First-principles data

GGA-PBE run on monoclinic Ge6SSe2Te3 [C2] (remark: doubtful: the gap is so narrow that the bands may be inverted) finished: hole conductivity effective mass (directional harmonic mean) = 0.125 m0
r2SCAN+D3(BJ) run on triclinic MoTe4Br [P-1], at 1 GPa (remark: doubtful) finished: hole conductivity effective mass (directional harmonic mean) = 0.848 m0
GGA-PBEsol run on monoclinic Ga2Al5As7 [C2] finished: hole conductivity effective mass (directional harmonic mean) = 0.190 m0
GGA-PBEsol run on orthorhombic HfZr2TiO8 [C222], -2% biaxial strain in the (001) plane (remark: doubtful) finished: hole conductivity effective mass (directional harmonic mean) = 2.519 m0
TPSS run on vacancy-ordered double perovskite cesium titanium(IV) chloride (remark: doubtful) finished: hole conductivity effective mass (directional harmonic mean) = 2.160 m0
mBJ run on Ba3Ti2SnO9 [Cm], on the lattice of Pb3Ti2SnO9 (remark: doubtful) finished: hole conductivity effective mass (directional harmonic mean) = 1.691 m0
GGA-PBE run on InAlS3 [R32] finished: hole conductivity effective mass (directional harmonic mean) = 0.690 m0, modulus of rigidity (Hill average) = 33.62 GPa, polycrystalline Young's modulus (Hill) = 88.85 GPa, elastic stiffness c11 = 137.7 GPa, elastic stiffness c12 = 70.19 GPa
GGA-PBE run on monoclinic Ge2OF5 [C2/m] (remark: doubtful) finished: hole conductivity effective mass (directional harmonic mean) = 2.184 m0
GLLB-SC run on SnPtS4, sheet, +3% uniaxial strain along a shortest lattice vector, other dimensions held finished: hole conductivity effective mass (directional harmonic mean) = 0.578 m0
rev-vdW-DF2 run on trigonal WMoSe2Te2 [P3m1], -2% biaxial strain in the (0001) plane finished: hole conductivity effective mass (directional harmonic mean) = 1.689 m0, average in-plane normal stress (+ tensile, − compressive) = -3.914 GPa
LDA run on rhombohedral Li2PTaO6 [R3] (remark: doubtful) finished: hole conductivity effective mass (directional harmonic mean) = 3.485 m0
revPBE+D3(BJ) run on rhombohedral tetraaluminium tricarbide [R-3m], -1.2% uniaxial strain along [1-100] finished: hole conductivity effective mass (directional harmonic mean) = 0.737 m0
GGA-PBE run on SnSi4C5 [P3m1] finished: hole conductivity effective mass (directional harmonic mean) = 0.607 m0
GGA-PBE run on MnGeO4 [Cmmm], -1% biaxial strain in the (001) plane finished: hole conductivity effective mass (directional harmonic mean) = 1.643 m0, largest single-site spin moment (m_max) = 2.620 μ_B, E_strain = 2.526 meV atom⁻¹, average in-plane normal stress (+ tensile, − compressive) = -3.840 GPa
LDA run on monoclinic GaAlO3 [Cm] finished: hole conductivity effective mass (directional harmonic mean) = 4.088 m0
GLLB-SC run on monoclinic PbMg3Se2Te2 [Cm] finished: hole conductivity effective mass (directional harmonic mean) = 0.728 m0
GGA-PBE run on rhombohedral lithium bismuthate (LiBiO3) [R-3c] (remark: doubtful) finished: hole conductivity effective mass (directional harmonic mean) = 0.713 m0
AM05 run on monoclinic CdZn5O6 [Cm], +0.8% biaxial strain in the (100) plane finished: hole conductivity effective mass (directional harmonic mean) = 0.388 m0, E_strain = 0.877 meV atom⁻¹, average in-plane normal stress (+ tensile, − compressive) = 1.382 GPa
PBE+D3(BJ) run on monoclinic ordered Hf0.5Zr0.5S2 [P2/m] finished: hole conductivity effective mass (directional harmonic mean) = 0.636 m0
GGA-PBEsol run on orthorhombic SnGeTi2O8 [Pmmm], +1.6% uniaxial strain along [001] finished: hole conductivity effective mass (directional harmonic mean) = 1.686 m0, E_strain = 3.270 meV atom⁻¹, uniaxial normal stress (compression negative) = 6.046 GPa
GGA-PBEsol run on trigonal ordered In0.5Al0.5N [P3m1] finished: hole conductivity effective mass (directional harmonic mean) = 0.399 m0
LDA run on trigonal Al2GaP2As [P3m1] finished: hole conductivity effective mass (directional harmonic mean) = 0.199 m0
GLLB-SC run on orthorhombic germanium(II) sulfide [Pnma], -1.2% biaxial strain in the (100) plane finished: hole conductivity effective mass (directional harmonic mean) = 0.577 m0; vs experiment: unstrained GeS (orthorhombic layered, Pnma): hole mass 2.44 m_e (along c, 77 K, ARPES)
GGA-PBE run on monoclinic Zn2ScAl3O8 [Cm] (remark: doubtful) finished: hole conductivity effective mass (directional harmonic mean) = 2.223 m0